compound; space group; case; method; result; observed
In2PAs; R-3m, rhombohedral; -; PBEsol; "density 6.500 g/cm³; mean distance to the nearest neighbour 2.756 Å; lattice constant a 3.909 Å; lattice constant c 19.43 Å; mean distance from the In site to its 6 nearest neighbours 2.778 Å"; -
Sc4SN3; Pm-3m, cubic; -; PBEsol; "density 4.158 g/cm³; mean distance to the nearest neighbour 2.332 Å; lattice constant a 4.663 Å; mean distance from S to its 6 nearest neighbours 2.332 Å; mean distance from N to its 6 nearest neighbours 2.332 Å"; -
Si2GeC; P-4m2, tetragonal; -; PBEsol; "density 3.918 g/cm³; mean distance to the nearest neighbour 2.062 Å; mean distance from C to its 4 nearest neighbours 1.979 Å; mean distance from Ge to its 4 nearest neighbours 2.311 Å"; -
MoRuCSi; P3m1, trigonal; -; PBEsol; "density 8.318 g/cm³; mean distance to the nearest neighbour 2.224 Å; lattice constant a 2.898 Å; lattice constant c 6.508 Å; mean distance from the Ru site to its 3 nearest neighbours 2.190 Å"; -
PtCu; P-6m2, hexagonal; -; PBEsol; "density 15.97 g/cm³; mean distance to the nearest neighbour 2.643 Å; lattice constant a 2.697 Å; lattice constant c 4.270 Å; mean distance from the Cu site to its 12 nearest neighbours 2.670 Å"; PtCu (hongshiite, R-3m): density 15.75 g/cm³
Al2ScInN4; R-3m, rhombohedral; -; PBEsol; "density 5.549 g/cm³; mean distance to the nearest neighbour 2.124 Å; lattice constant a 3.054 Å; lattice constant c 29.99 Å; mean distance from the In site to its 6 nearest neighbours 2.283 Å"; -
NbVCN; P3m1, trigonal; -; PBEsol; "density 7.310 g/cm³; mean distance to the nearest neighbour 2.102 Å; lattice constant a 2.921 Å; lattice constant c 5.221 Å; mean distance from the V site to its 6 nearest neighbours 2.086 Å"; -
K2O6BrCl; R3m, rhombohedral; -; r2SCAN; "density 2.925 g/cm³; mean distance to the nearest neighbour 1.843 Å; lattice constant a 5.863 Å; mean distance from Cl to its 3 nearest neighbours 1.497 Å"; -
TiTaCo6; P-6m2; -; PBEsol; "density 10.69 g/cm³; mean distance to the nearest neighbour 2.441 Å; lattice constant a 5.064 Å; lattice constant c 4.073 Å; mean distance from the Ta site to its 12 nearest neighbours 2.544 Å"; -
HfF2; I4/mmm, tetragonal; -; r2SCAN; "density 9.887 g/cm³; mean distance to the nearest neighbour 2.292 Å; lattice constant a 3.939 Å; lattice constant c 4.688 Å; mean distance from the F site to its 6 nearest neighbours 2.309 Å"; -
Ga2PAs; R-3m, rhombohedral; -; PBEsol; "density 5.800 g/cm³; mean distance to the nearest neighbour 2.568 Å; lattice constant a 3.637 Å; lattice constant c 18.40 Å; mean distance from the Ga site to its 6 nearest neighbours 2.601 Å"; -
Al4CuIr; I422, tetragonal; -; r2SCAN; "density 6.709 g/cm³; mean distance to the nearest neighbour 2.544 Å; lattice constant a 6.027 Å; lattice constant c 4.957 Å; mean distance from the Ir site to its 10 nearest neighbours 2.557 Å"; -
Li8Te3O; Pm-3m, cubic; -; PBEsol; "density 3.468 g/cm³; mean distance to the nearest neighbour 2.395 Å; lattice constant a 6.014 Å; mean distance from O to its 8 nearest neighbours 2.284 Å; mean distance from Te to its 8 nearest neighbours 2.728 Å"; -
cubic InP; F-43m, cubic; -1.5% uniaxial strain parallel to [001]; PBEsol; "density 4.799 g/cm³; mean distance to the nearest neighbour 2.540 Å; shortest distance from In to its first shell of neighbours 2.540 Å; longest distance from In to its first shell of neighbours 2.540 Å; mean transverse strain 0.545 %"; unstrained InP (F-43m): density 4.787 g/cm³ (300 K)
zinc-blende BP; F-43m; -; PBEsol; "density 3.004 g/cm³; mean distance to the nearest neighbour 1.958 Å; lattice constant a 4.521 Å; mean distance from the B site to its 4 nearest neighbours 1.958 Å"; density 2.97 g/cm³ (cubic), a = 4.538 Å
L12 Ir3Nb; -; -; PBEsol; "density 19.01 g/cm³; mean distance to the nearest neighbour 2.745 Å; lattice constant a 3.881 Å; mean distance from the Nb site to its 12 nearest neighbours 2.745 Å"; density 18.8 g/cm³ (L12), a = 3.893 Å (diffraction)
SiGeO4; Cmmm; -; PBEsol; "density 5.313 g/cm³; mean distance to the nearest neighbour 1.806 Å; lattice constant a 6.053 Å; lattice constant b 6.120 Å; lattice constant c 2.779 Å; mean distance from the Si site to its 6 nearest neighbours 1.796 Å"; -
HfTi2C3; I4/mmm; -; PBEsol; "density 7.988 g/cm³; mean distance to the nearest neighbour 2.136 Å; lattice constant a 3.128 Å; lattice constant c 13.19 Å; mean distance from the Ti site to its 6 nearest neighbours 2.197 Å"; -
MoRuN; I-4m2, tetragonal; -; PBEsol; "density 10.12 g/cm³; mean distance to the nearest neighbour 2.042 Å; lattice constant a 4.116 Å; lattice constant c 8.174 Å; mean distance from the Ru site to its 3 nearest neighbours 2.091 Å"; -
Ni3CoSi8; Pm-3m, cubic; -; PBEsol; "density 4.968 g/cm³; mean distance to the nearest neighbour 2.308 Å; lattice constant a 5.356 Å; mean distance from Co to its 8 nearest neighbours 2.302 Å; mean distance from Ni to its 8 nearest neighbours 2.325 Å"; -
HgCd3Y4; Im-3m, cubic; -; PBEsol; "density 7.438 g/cm³; mean distance to the nearest neighbour 3.188 Å; lattice constant a 7.361 Å; mean distance from Cd to its 8 nearest neighbours 3.188 Å; mean distance from Hg to its 8 nearest neighbours 3.188 Å"; -
Hf2TiC2N; P3m1; -; PBEsol; "density 10.88 g/cm³; mean distance to the nearest neighbour 2.218 Å; lattice constant a 3.174 Å; lattice constant c 7.742 Å; mean distance from the Ti site to its 6 nearest neighbours 2.192 Å"; -
Ga2S3; R-3c, rhombohedral; -; PBEsol; "density 4.362 g/cm³; lattice constant a 6.124 Å; lattice constant c 16.57 Å; mean distance from the Ga site to its 6 nearest neighbours 2.455 Å"; Ga2S3 (Cc): density 3.7 g/cm³
antifluorite PtK2Cl6; Fm-3m, cubic; -; r2SCAN; "density 3.454 g/cm³; mean distance to the nearest neighbour 2.581 Å; lattice constant a 9.776 Å; mean distance from the K site to its 12 nearest neighbours 3.458 Å"; density 3.499 g/cm³, a = 9.755 Å (298 K, X-ray powder diffraction)